Calculated properties

crystal	symmetry	method	V/N [Å^3/atom]	expt.
gallium(III) sulfide	R-3c, no. 167	DFT-r2SCAN	18.2	Ga2S3 (Cc): volume = 21.34 Å³/atom (294 K, diffraction)